Mg2LaZn2 in I4/mmm / DFT (PBEsol) / enthalpy of formation: -0.2 eV/atom
lanthanum gold antimonide LaAuSb in #156 / HSE06 hybrid DFT / Debye temperature from elastic constants: 236.0 K
Ta-V-Sn compound Ta3VSn4 in #38 / DFT (PBEsol) / bulk modulus B: 109 GPa
Al3InN2P2 in #8 / r2SCAN+SOC (remark: doubtful: it includes the strain energy of another functional's geometry) / enthalpy of formation: -0.6 eV/atom
PdGe in P213, at 10 GPa / optB88-vdW / average DOS within approximately ±0.2 eV of the Fermi level: 0.294 states/eV per atom
ordered Ge0.75Si0.25 in #160 / rMS-RPBEl / volume per atom: 22 A^3/atom
Sn2Zr4CN in #164 / r2SCAN meta-GGA / enthalpy of formation: -1.1 eV/atom
Ba4SbICl4 in #8 / r2SCAN meta-GGA / ε(0): 9
Pt-Rh compound Pt2Rh in #164 / HSE06 hybrid DFT / average DOS within approximately ±0.2 eV of the Fermi level: 1.319 states/eV per atom / average band velocity magnitude at EF: 4.488 10⁵ m/s
cesium rubidium lithium phosphide Cs3RbLi2P2 in #6 / DFT-LDA / CBM effective mass: 0.23 m0
PbIn2GeTe2 in #8, +3% equibiaxial strain in (001), other strain components zero / DFT-LDA / strain energy per atom: 15.16 meV/atom / direction-averaged in-plane stress σip (positive for tension): 2.258 GPa
VSnS3Se in #156 / rVV10 / volume per atom: 21 A^3/atom
Ti-Cu compound Ti2Cu in #11 / optB86b-vdW (remark: doubtful: it includes the strain energy of another functional's geometry) / enthalpy of formation: -0.1 eV/atom [experiment: Ti2Cu (I4/mmm): formation enthalpy = -24.6 kJ/mol (calorimetry)]
monoclinic WMgO4 / DFT (PBEsol) (remark: doubtful: two programs disagree under PBEsol) / orientation-averaged phonon thermal conductivity at 300 K: 7.026 W/m·K / direction-averaged lattice contribution to the thermal conductivity at 300 K with every element isotopically pure: 7.089 W/m·K
Sr2LuFeO6 in Fm-3m / WC (remark: not the ground state) / magnetization M: 0.3 μB/atom
Mo4S3Se3Te2 in #156 / rVV10 (remark: without LO-TO splitting) / highest Γ-point phonon frequency: 354 cm^-1
calcium tin antimonide CaSn2Sb in #123, (001) in-plane biaxial strain of -1.5% / r2SCAN+D3(BJ) / volume per atom: 26 A^3/atom
Ti2RhPtSi2 in P-6m2 / MS-PBEl / volume per atom: 14 A^3/atom
strontium zirconium oxide SrZrO3 in #161 / HSE06+BSE / real part of the complex refractive index at 589 nm with excitonic effects: 2.182
Sr4SbBiO in #107 / HSE06 hybrid DFT / single-crystal elastic constant C13: 20.77 GPa / single-crystal elastic constant C33: 58.60 GPa / single-crystal elastic constant C44: 24.89 GPa / ν_VRH: 0.215 / polycrystalline P-wave velocity: 3.776 km/s / polycrystalline shear wave velocity: 2.275 km/s
CdZn3Se4 in R3m, +2.4% biaxial strain in the (11-20) plane / PET-OMAD-S (machine-learned potential) (remark: without LO-TO splitting) / highest Γ-point phonon frequency: 222 cm^-1
ZrAgGa in Amm2 / HSE06 hybrid DFT / average DOS within approximately ±0.4 eV of the Fermi level: 0.485 states/eV per atom
WGe5C6 in C222, at 3 GPa / r2SCAN+SOC / calculated band-gap energy: 0.0 eV
beryllium copper gallium telluride Be2CuGaTe4 in #121 / DFT (PBEsol) / volume per atom: 24 A^3/atom